- ScHf2Rh4Zn (space group R-3m): PBEsol average volume per atom 15.7 Å^3/atom
- HfTaNb2C4 (space group #160): r²SCAN unit cell dimension a 3.192 Å, lattice parameter c 31.26 Å, crystal density 10.72 g/cm³, average nearest-neighbor distance 2.245 Å, shortest interatomic distance d_min 2.228 Å
- In3Au2SbP4 (space group #8): PBEsol+D3(BJ) (remark: doubtful: it includes the strain energy of another functional's geometry) mixing enthalpy with respect to C2/m In3Au2Sb5 and C2/m In3Au2P5 15.88 meV atom⁻¹
- WMo2S5Te (space group #156), substitutional As on the Te site (As_Te), site fraction 1/7: r²SCAN (remark: doubtful: it includes the strain energy of another functional's geometry) substitution energy E_sub 0.14 eV
- Ag9Cu(110) surface (space group #47), film thickness 6.9 Å: LDA (remark: doubtful) E_vac − E_F 4.89 eV
- Sc3BiTe2, (001) film, about 12 Å thick (on the ordered crystal's own axes): mBEEF E_vac − E_F 3.35 eV
- Ca2AuN(110) surface (space group #63), film thickness 3.4 Å: LDA ionization energy 2.96 eV
- ScNiAl4 (space group #11): r2SCAN+SOC density of states N(E) averaged over approximately E_F ± 0.4 eV 0.302 states/eV per atom
- N2S3Cl2 (space group #4): PET-MAD-S 1.6+D3(BJ) (machine-learned potential) (remark: doubtful: it relaxed to a cell whose proportions differ from the given one's by over 8%) average volume per atom 21.3 Å^3/atom
- Ba2PtZn3Ga4 (space group P-4m2), Ni substituting for Pt, 1 in 4: PBEsol density of states N(E) averaged over approximately E_F ± 0.4 eV 0.514 states/eV per atom
- tetragonal WO3 (space group #129): vdW-DF3-opt1 compression modulus 183 GPa; vs experiment: WO3 (P21/c): bulk modulus = 27 GPa
- Ga3AlN3P (space group #156): LDA density of states N(E) averaged over approximately E_F ± 0.4 eV 0.063 states/eV per atom
- PbTi3O7 (space group P21/m), In substituting for Ti (site 3 of 3), 1 in 12: r2SCAN+rVV10 (remark: doubtful: it includes the strain energy of another functional's geometry) substitution energy E_sub 6.52 eV
- Mg2Zn5CdSe8 (space group #1), near pair: HSE06 minimum Cd–Cd separation 4.210 Å
- InGa3N4 (space group #25), substitutional P on the N site (P_N) (next to 2 Ga and 2 In), site fraction 1/16: GW (G0W0 from r2SCAN) calculated largest energy gap near the Fermi level 1.391 eV, calculated electronic gap between occupied and empty levels 1.391 eV; vs experiment: In0.25Ga0.75N (alloy, wurtzite, P63mc): band gap = 2.71 eV (film, spectroscopic ellipsometry)
- Co8Ge3Si5 (space group #146), neutral antisite Co on the Ge sublattice (Co_Ge), 64-atom supercell: r²SCAN (remark: doubtful: the moment doesn't fit the electron count, so bands are partly filled on this k-mesh) net spin magnetization integrated over the cell 5.5 μ_B, max. atomic spin moment m_s 1.951 μ_B